Calculated properties

According to r²SCAN+rVV10, a LaNi<sub>2</sub>SbN(100) slab (Cmcm) (7.5 Å film) has a γ<sub>surf</sub> of 1.44 J/m².
At the r²SCAN level, Pb2SiO4 (Pnma) shows a volume of 15.4 A^3/atom. As measured, Pb2SiO4 (C2) has a volume of 16.01 Å³/atom (diffraction).
According to HSE, a neutral Zn vacancy (site 1 of 3) in PtZn3 (C2/m) (32-atom cell, Pt-rich) (remark: doubtful: it includes the strain energy of another functional's geometry) has an energy of formation of 0.09 eV.
According to r²SCAN, SrCaAuZn<sub>3</sub> (Cm) has a lattice parameter a of 10.65 Å, a b of 4.636 Å, a cell parameter along the c axis of 7.508 Å, a mass density of 6.494 g/cm³, an average nearest-neighbor distance ⟨d<sub>NN</sub>⟩ of 2.827 Å and an average bond length from Ca to its 16 closest atoms of 3.412 Å.